DFT results

Experimentally, Mn2MgO4 (I41/amd) has a volume of 10.88 Å³/atom (diffraction). According to DFT (r2SCAN), Mn2MgO4 [No. 63] has a V/N of 9.6 A^3/atom. According to DFT-PBEsol, Sr2AgO2Br [R-3m] has a V/N of 22.7 A^3/atom. According to MACE-MPA-0 (machine-learned potential), SnSi4Ge5 [No. 44] has a V/N of 23.1 A^3/atom. According to DFT (r2SCAN), AlIrO4 [No. 47] (Pmmm order with 0% unlike pairs) has a V/N of 9.9 A^3/atom. At the HSE06+D3 level, AlGa7Te3Se5 [No. 156] (at 4 GPa) shows a V/N of 24.2 A^3/atom. According to DFT (r2SCAN), In2CuAg2Pd [No. 156] has a V/N of 17.3 A^3/atom. According to PET-MAD-S 1.6 (machine-learned potential), Ta3Si5Ge [No. 5] has a V/N of 14.5 A^3/atom. According to DFT-PBEsol, Pd4Ag2MgZn [P4/mmm] has a V/N of 15.0 A^3/atom.